Computed values

| Formula | Space group | Case | Theory | Remark | Result | experiment |
|---|---|---|---|---|---|---|
| Si11C | #6 | -1% biaxial strain in the (001) plane | SCAN | - | calculated E_gap 0.0 eV | - |
| WSSe | - | 2D sheet, -0.5% biaxial strain in its plane | Stillinger-Weber (force field) | - | E_strain 0.717 meV/atom; avg. in-plane σ_2D (tension > 0) -0.783 N/m | - |
| Mo3ReS4Se4 | #187 | +2% biaxial strain in the (0001) plane | DFT-PBEsol | - | DOS within ~0.4 eV of E_F 0.242 states/eV per atom | - |
| MnNi2In | Fm-3m | - | DFT-PBE | - | bulk modulus B_0 134 GPa | - |
| Hf3ZrO8 | #111 | - | GW (G0W0@PBE) | - | calculated direct gap E_g,dir 6.176 eV | - |
| HfSnSe2Te2 | - | sheet | AM05 | - | formation enthalpy -0.6 eV per atom | - |
| CdHgSeTe | #156 | - | PET-OMAD-S (machine-learned potential) | - | mean atomic volume 31 Å3/atom | - |
| Zn | #166 | - | SevenNet-l3i5 (machine-learned potential) | - | mean atomic volume 15 Å3/atom | Zn (P63/mmc): volume = 15.21 Å³/atom (diffraction) |
| RuNiAl2 | #123 | -2% biaxial strain in the (001) plane | PET-OMat-S (machine-learned potential) | - | mean atomic volume 13 Å3/atom | - |
| BaPbSn2O6 | #123 | - | DFT-r2SCAN | - | mean atomic volume 14 Å3/atom | - |
| Ba2PtAuAs2 | #187 | +0.75% biaxial strain in the (11-20) plane | DFT-PBE | - | perpendicular strain ε_⊥ along the (11-20) normal -0.587 % | - |
| wurtzite CdS | P63mc | +2% biaxial strain in the (0001) plane | DFT-PBE | - | mean atomic volume 27 Å3/atom | unstrained CdS (P63mc): volume = 25.12 Å³/atom (diffraction) |
| Ga5AlP5Sb | #156 | - | GFN1-xTB (tight binding) | - | bulk modulus B_0 67 GPa | - |
| WMoTe4 | #9 | - | rev-vdW-DF2 | - | ⟨d_NN⟩ (Te site, 3-fold coordination) 2.734 Å | - |
| GeBiGaSe4 | #119 | on the lattice of GeBiSbSe4 | optB88-vdW | doubtful | DOS within ~0.2 eV of E_F 0.271 states/eV per atom | - |
| Ir2Pd | I4/mmm | - | PET-MAD-S 1.6 (machine-learned potential) | - | mean atomic volume 14 Å3/atom | - |